Simulation summary

Mg3Hg2Se5 in R3m / GW (G0W0@r²SCAN) / theoretical band gap Eg 1.4 eV
La2Ir2Cu in Immm / GGA-PBEsol / longitudinal sound speed in the polycrystalline material 3.637 km/s / transverse acoustic velocity vT in polycrystalline form 1.495 km/s / Debye temperature (elastic) 183.4 K
MoN2 in P6_3/mmc, at 2.5 gigapascals / PET-OMat-S (machine-learned potential) / mean atomic volume 9 Å³ per atom
Ca6Se3O2 in C2/m / r2SCAN meta-GGA / lowest q = 0 optical phonon frequency ν_opt (minus sign if imaginary) 69.91 cm^-1
SnSi5C6 in P3m1 / GFN1-xTB (tight binding) / mh* (harmonic average over directions) 1.193 m₀
BaLa2Cd in P4mm / r²SCAN+SOC / D(E) averaged from about 0.2 eV below to about 0.2 eV above EF 1.335 states/eV per atom
TaVGa2 in Amm2, +1.6% biaxial strain in the (001) plane, other dimensions held / HSE06 hybrid DFT / D(E) averaged from about 0.2 eV below to about 0.2 eV above EF 0.222 states/eV per atom / ⟨vF⟩ 3.852 10⁵ m/s / energy difference ΔE with respect to the unstrained lattice 9.281 meV/atom / direction-averaged in-plane stress σip (positive for tension) 5.822 GPa
NbWAl in Imma / r²SCAN+SOC / mean atomic volume 17 Å³ per atom
Ag3PS4 in Pmn2_1, biaxially strained by +0.5% in the (100) plane / GGA-PBEsol / mean atomic volume 21 Å³ per atom [observed: unstrained Ag3PS4 (Pmn21): volume = 21.32 Å³/atom (diffraction)]
MgAgInSn in P3m1 / HSE06 hybrid DFT (remark: without LO-TO splitting) / ω_max(Γ) 195 cm^-1
Ti6Al2As in P-62m / OFR2 / formation energy per atom -0.5 eV/atom
CsB3S5 in P1 / AM05 / theoretical smallest direct gap 2.436 eV
CeSH in P6_3/mmc / rev-vdW-DF2+U / D(E) averaged from about 0.2 eV below to about 0.2 eV above EF 2.000 states/eV per atom / spin polarization around the Fermi energy 90.69 % / largest atomic spin magnetic moment 0.866 μB
W5Ag in Cmmm, biaxially strained by -1% in the (001) plane / MACE-MPA-0 (machine-learned potential) / mean atomic volume 16 Å³ per atom
TeBiBr in P3m1 / r²SCAN+D4 / mean atomic volume 36 Å³ per atom
ordered NaBr0.75I0.25 in Pm-3m / r2SCAN meta-GGA / mean atomic volume 28 Å³ per atom
Ba6CoNi2Ge3 in Cm / GGA-PBEsol / mean atomic volume 34 Å³ per atom
Lu2MnCo2 in Immm, fixed Y2MnCo2 cell / GGA-PBEsol / D(E) averaged from about 0.2 eV below to about 0.2 eV above EF 1.103 states/eV per atom / spin polarization around the Fermi energy -15.14 % / largest atomic spin magnetic moment 2.585 μB
ordered BaS0.5Te0.5 in R-3m / GGA-PBEsol (remark: without LO-TO splitting) / ω_max(Γ) 169 cm^-1
Ge6S3Se2Te in C2/m / PET-MAD-S 1.6 (machine-learned potential) (remark: without LO-TO splitting) / ω_max(Γ) 247 cm^-1
Bi3AsSe6 in R3m, biaxially strained by -1% in the (0001) plane / r²SCAN+D3(BJ) / out-of-plane strain ε⊥ for the (0001) orientation 1.048 %
CsCaCO3F in P-6m2 / EV93 / theoretical smallest direct gap 5.056 eV
TiNiCuAl in F-43m, -0.5% biaxial strain in the (001) plane / optB86b-vdW / D(E) averaged from about 0.2 eV below to about 0.2 eV above EF 0.518 states/eV per atom / ⟨vF⟩ 3.113 10⁵ m/s / energy difference ΔE with respect to the unstrained lattice 0.334 meV/atom / direction-averaged in-plane stress σip (positive for tension) -0.742 GPa
In2AlGa3P6 in P1 / r2SCAN meta-GGA / lowest q = 0 optical phonon frequency ν_opt (minus sign if imaginary) 69.91 cm^-1 / ε∞ (isotropic average) 9.137 / direction-averaged n(0) 3.023